We ran PBE0 on LiAgCl2 [P3m1] and found that its calculated band gap E_g is 4.1 eV.
We ran HSE03 on IrS2 [Pa-3] and found that its calculated band gap E_g is 0.0 eV. As measured, IrS2 (Pnma) has an optical gap of 0.9 eV (298 K).
We ran GW (G0W0 from PBE) on Mo2Se3Te [P3m1] (-0.5% biaxial strain in the (0001) plane) and found that its calculated band gap E_g is 1.0 eV. In the lab, Mo2Se3Te (alloy, P63/mmc) shows an optical gap of 1.42 eV (1 layer, photoluminescence peak).
We ran HSE06@PBE on Ca3PCl3 [Pm-3m] and found that its calculated band gap E_g is 2.9 eV.